Computed values

LAK gives monoclinic InBr3 in C2/m a directional harmonic mean hole mass ⟨1/mh*⟩⁻¹ of 1.585 m₀. GGA-PBEsol predicts that rhombohedral MgScGaO4 in R3m has a directional harmonic mean hole mass ⟨1/mh*⟩⁻¹ of 1.460 m₀, a G_VRH of 68.57 GPa, an E_Hill of 181.0 GPa, an elastic constant C11 of 265.8 GPa and an elastic constant C12 of 136.7 GPa. GGA-PBEsol gives ScInTa2O8 in Cm (remark: doubtful) a directional harmonic mean hole mass ⟨1/mh*⟩⁻¹ of 1.923 m₀. DFT-LDA gives tetragonal SrTiO3 in I4/mcm (remark: doubtful) a directional harmonic mean hole mass ⟨1/mh*⟩⁻¹ of 1.550 m₀. DFT-LDA gives MgCdZn2O4 in P3m1 a directional harmonic mean hole mass ⟨1/mh*⟩⁻¹ of 0.550 m₀. GLLB-SC gives a two-dimensional crystal of PtSTe a directional harmonic mean hole mass ⟨1/mh*⟩⁻¹ of 1.316 m₀. GGA-PBEsol gives Li2TiMoO6 in R3 a directional harmonic mean hole mass ⟨1/mh*⟩⁻¹ of 1.863 m₀. GGA-PBE predicts that rock-salt NaBr in Fm-3m has a directional harmonic mean hole mass ⟨1/mh*⟩⁻¹ of 1.052 m₀, a G_VRH of 11.13 GPa, an E_Hill of 28.01 GPa, an elastic constant C11 of 37.74 GPa, an elastic constant C12 of 10.10 GPa and an elastic constant C44 of 9.63 GPa. Measurements on NaBr (Fm-3m) find a shear modulus of 11.6 GPa, a Young's modulus of 28 GPa (cubic, 293 K, polycrystalline average calculated from single-crystal elastic data), a C11 of 48 GPa (4.2 K), a C12 of 10.01 GPa (300 K) and a C44 of 9.98 GPa (300 K).